Computed values

With r²SCAN+rVV10, we obtain for the calcium technetium silicide CaTcSi (#129) a mean atomic volume of 20.3 A^3/atom.
With r²SCAN+rVV10, we obtain for SbBrF2 (#31) a mean atomic volume of 22.5 A^3/atom.
With r²SCAN+rVV10, we obtain for the indium zirconium bromide In2ZrBr6 (#128) a mean atomic volume of 31.4 A^3/atom.
With r2SCAN, we obtain for the rubidium potassium thallium fluoride Rb2KTlF6 (#225) a mean atomic volume of 20.0 A^3/atom.
In experiments on Li2WO4 (C2/c), the volume is 10.36 Å³/atom (diffraction). With r2SCAN, we obtain for the lithium tungsten oxide Li2WO4 (#82) a mean atomic volume of 13.4 A^3/atom.
As measured, NdTaO4 (C2/c) has a volume of 13.12 Å³/atom (diffraction). With r2SCAN, we obtain for NdTaO4 (P2/c) a mean atomic volume of 13.2 A^3/atom.
In experiments on ZrI2 (P21/m), the volume is 31.61 Å³/atom (diffraction). Calculations on the zirconium iodide ZrI2 (#194) with r²SCAN+rVV10 yield a mean atomic volume of 30.8 A^3/atom.
Calculations on the Zr-Ga compound ZrGa (#141) with r2SCAN yield a mean atomic volume of 23.4 A^3/atom.
With r²SCAN+rVV10, we obtain for Rb2GeOS2 (C2/m) a mean atomic volume of 27.2 A^3/atom.
Calculations on NaICl4 (#127) with r2SCAN yield a mean atomic volume of 28.9 A^3/atom.
Calculations on (CF4)(ClF3) (#8) with rev-vdW-DF2 yield a mean atomic volume of 15.3 A^3/atom.
With r²SCAN+rVV10, we obtain for ordered GeI0.5Cl1.5 (#6) a mean atomic volume of 29.2 A^3/atom.
With r²SCAN+rVV10, we obtain for CrTe2Cl (Cmcm) a mean atomic volume of 28.2 A^3/atom.
In experiments on RbBe2F5 (P1), the volume is 14.31 Å³/atom (diffraction). Calculations on the rubidium beryllium fluoride RbBe2F5 (#5) with r2SCAN yield a mean atomic volume of 14.9 A^3/atom.
Calculations on S3Br2 (#13) with r²SCAN+rVV10 yield a mean atomic volume of 28.1 A^3/atom.
In the lab, Ca3(BO3)2 (R-3c) shows a volume of 11.60 Å³/atom (diffraction). With r²SCAN+rVV10, we obtain for Ca3(BO3)2 (#167) a mean atomic volume of 11.3 A^3/atom.